Simulation summary

NaCrSe$_{2}$ (R-3m, #166); SevenNet-0 (machine-learned potential); average volume per atom: 21.1 Å³/atom; vs experimental value: volume 20.34 Å³/atom (4 K, diffraction)
RbKGeF$_{6}$ (P3m1, #156); PET-MAD-S 1.6 (machine-learned potential); average volume per atom: 14.8 Å³/atom
W (Im-3m); rev-vdW-DF2; average volume per atom: 15.9 Å³/atom; vs experimental value: volume 15.85 Å³/atom (diffraction)
AuNiPdSn (P3m1); GGA-PBEsol; average volume per atom: 17.8 Å³/atom
CuZr$_{2}$Sb$_{3}$ (P-4m2, #115); DFT-LDA; average volume per atom: 21.2 Å³/atom; vs experimental value: volume 22.51 Å³/atom (diffraction)
thortveitite-type In$_{2}$Si$_{2}$O$_{7}$; SevenNet-0 (machine-learned potential); average volume per atom: 12.4 Å³/atom; vs experimental value: volume 11.89 Å³/atom (300 K, diffraction)
ordered YSc$_{0.5}$Al$_{0.5}$N$_{2}$ (R3m, #160); MACE-MPA-0 (machine-learned potential); average volume per atom: 12.4 Å³/atom
ordered Hf$_{0.25}$Zr$_{0.25}$Ti$_{0.5}$O$_{2}$ (Pmmm, #47); GGA-PBEsol; average volume per atom: 11.5 Å³/atom